Computed values

CuBiO$_3$ (001) surface [P2$_1$/c, monoclinic], 12.6 Å thin film; r2SCAN+D3(BJ)-ATM; calculated band-gap energy 0.73 eV
Rb$_2$NaAs [P6$_3$/mmc, hexagonal], $\mathrm{Te_{As}}$, on 1 of 8 sublattice sites; PBEsol; ΔE$_{sub}$ -1.23 eV
Sr3Fe3Si2NbO14 [P321]; OFR2 (remark: not the ground state); highest spin magnetic moment among all atomic sites 3.932 μ_B [experimental value: ordered moment 3.87 μB (for Fe, 1.8 K, neutron powder diffraction)]
PtAg$_7$ [Fm$\bar{3}$m, cubic], neutral $\mathrm{V_{Ag}}$ (next to 10 Ag and 2 Pt), Pt-rich case, periodic cell with 32 atoms; r2SCAN+SOC (remark: doubtful: it includes the strain energy of another functional's geometry); formation enthalpy 1.00 eV
Cu$_3$Si$_2$ (0001) surface [R$\bar{3}$m, rhombohedral], 9.8 Å thin film; N12 (remark: doubtful: it includes the strain energy of another functional's geometry); surface formation energy 1.66 J m⁻²
BaTi$_4$O$_6$ [P4/mmm, tetragonal]; PBEsol; average DOS within approximately ±0.4 eV of the Fermi level 0.434 states/eV per atom
Zr3TiFe4H4 [Fmm2]; r2SCAN+rVV10 (remark: doubtful); magnetization M 0.35 μ_B/atom
Ra$_2$HgAs$_2$ [P4/mbm, tetragonal], $\mathrm{Si_{As}}$, on 1 of 12 sublattice sites; PBEsol; average DOS within approximately ±0.4 eV of the Fermi level 0.422 states/eV per atom
TiNb$_3$C$_2$N$_2$ [R3m, rhombohedral], neutral $\mathrm{V_{Ti}}$, 32 atoms/cell; PBEsol; average DOS within approximately ±0.4 eV of the Fermi level 0.336 states/eV per atom
Ta$_3$In [Pm$\bar{3}$n, cubic], neutral $\mathrm{In_{Ta}}$, 32 atoms/cell; rev-vdW-DF2; average DOS within approximately ±0.4 eV of the Fermi level 1.018 states/eV per atom
molybdenum triboride [R$\bar{3}$m, rhombohedral]; LDA; average DOS within approximately ±0.4 eV of the Fermi level 0.117 states/eV per atom
YMn₂Ga₄ (101) [I4/mmm], t_film = 12.1 Å; r2SCAN+rVV10; average DOS within approximately ±0.2 eV of the Fermi level 0.507 states/eV per atom; electron spin polarization in an energy window around E$_F$ -30.00 %; highest spin magnetic moment among all atomic sites 4.199 μ_B